DFT results

| Formula | Symmetry | System | Functional | Remark | Result | experiment |
|---|---|---|---|---|---|---|
| hexagonal VSiC2 | P63mc, No. 186 | - | DFT-PBEsol | - | DOS within ~0.2 eV of E_F 0.495 states/eV per atom | - |
| cubic Ga3Te4 (gallium telluride) | Fd-3m, No. 227 | - | DFT (r2SCAN) | - | volume per atom 28.8 Å³ per atom | - |
| cubic ZnS | - | - | DFT-PBE | - | volume per atom 20.2 Å³ per atom | volume = 20.51 Å³/atom (diffraction) |
| AgCuNiSn | Pmm2 | +1.5% uniaxial strain along [001] | PET-OMat-S (machine-learned potential) | - | energy difference ΔE with respect to the unstrained lattice 0.746 meV atom⁻¹; uniaxial stress σ (positive in tension) 0.992 GPa | - |
| MgZnO2 | P4/mmm | - | DFT-PBE | doubtful: it includes the strain energy of another functional's geometry | relative energy vs. R-3m ordering -7.224 meV atom⁻¹ | - |
| orthorhombic Tl5RbCl5Br | Pmmm, No. 47 | (001) plane strained biaxially by -1.6% | DFT-PBE | - | volume per atom 35.4 Å³ per atom | - |
| chalcopyrite CdGeP2 | - | - | HSE06@PBE | - | calculated electronic band gap 1.57 eV | band gap = 1.8 eV |
| tetragonal LaCrAsS | P4/nmm, No. 129 | - | DFT-PBEsol | - | magnetic moment per atom 0.00 μB/atom | - |
| monoclinic Ta-Mo compound TaMo7 | C2/m, No. 12 | - | DFT (LDA) | - | DOS within ~0.2 eV of E_F 0.557 states/eV per atom | - |
| monoclinic HfZrNb2O8 (hafnium zirconium niobium oxide) | Cm, No. 8 | - | DFT-PBEsol | - | E_f -3.00 eV/atom | - |
| orthorhombic TiSn3O8 (titanium tin oxide) | Immm, No. 71 | - | DFT (r2SCAN) | - | calculated direct gap E_g,dir 2.554 eV | - |
| C14 TaCr2 | - | under an applied pressure of 15 GPa | DFT-PBEsol | - | lattice parameter a 4.755 angstrom; lattice parameter c 7.832 angstrom; calculated density 12.34 g cm⁻³; mean nearest-neighbor separation 2.492 angstrom; shortest Cr–X distance (X in the first shell) 2.331 angstrom; longest Cr–X distance (X = first-shell neighbor) 2.424 angstrom | TaCr2 (C14, P63/mmc) at ambient pressure: density = 11.2 g/cm³; TaCr2 (MgZn2 type (C14), P63/mmc) at ambient pressure: a = 4.932, c = 8.082 Å (quenched samples, X-ray diffraction) |
| orthorhombic SnGeO2S2 | Cmmm, No. 65 | - | MACE-MPA-0 (machine-learned potential) | - | E_f -0.79 eV/atom | - |
| KCdBi | P4/nmm | - | DFT-PBEsol | - | c44 7.91 GPa; Voigt-Reuss-Hill Poisson ratio ν_VRH 0.291; polycrystalline P-wave velocity 2.451 km/s; polycrystalline transverse sound velocity 1.331 km/s; θ_D from the mean sound velocity 137.9 K | - |
| trigonal ordered Cd0.5Hg0.5Te | P3m1, No. 156 | (0001) plane strained biaxially by -1% | DFT-PBEsol | without LO-TO splitting | maximum zone-center phonon frequency (no LO-TO splitting) 147 cm^-1 | - |
| tetragonal Zn3PbSn2P6 (zinc lead tin phosphide) | P-4m2, No. 115 | - | DFT-PBE | - | E_f -0.13 eV/atom | - |
| SnSb2Te4 | - | sheet | HSE06@PBE | - | calculated electronic band gap 0.75 eV | - |
| rhombohedral ordered InP0.2Sb0.8 | R3m, No. 160 | - | PW91 | - | E_f -0.13 eV/atom | - |
| rock-salt InAs | Fm-3m | - | DFT-PBE | - | bulk modulus B 62 GPa | bulk modulus = 40.6 GPa (rock-salt, high-pressure phase, extrapolated to zero pressure, EDXD) |
| CoSb2Se4 | - | atomically thin sheet | DFT-PBE | - | mean nearest-neighbor separation 2.663 angstrom; thickness between the outermost atoms 9.615 angstrom; lattice parameter a 3.893 angstrom; mean Se-site bond distance (CN = 3) 2.646 angstrom | - |
| rhombohedral BaB2SnO6 | R-3, No. 148 | in the unit cell of BaB2TiO6 | HSEsol | - | calculated direct gap E_g,dir 6.304 eV | - |
| rhombohedral HfNbGe2 (hafnium niobium germanide) | R-3m, No. 166 | - | DFT-PBEsol | doubtful: it includes the strain energy of another functional's geometry | E_f -0.39 eV/atom | - |
| In3As2Sb | P1 | - | DFT (LDA) | - | E_f -0.16 eV/atom | - |
| orthorhombic Fe-Co-Pt-Ni compound Fe2Co2PtNi | Amm2, No. 38 | (010) plane strained biaxially by +1.2% | DFT-PBEsol | - | DOS within ~0.2 eV of E_F 0.908 states/eV per atom; spin polarization P close to the Fermi level -54.35 %; largest atomic spin magnetic moment 2.738 μB; energy difference ΔE with respect to the unstrained lattice 2.716 meV atom⁻¹; mean biaxial stress (tension positive) 3.079 GPa | - |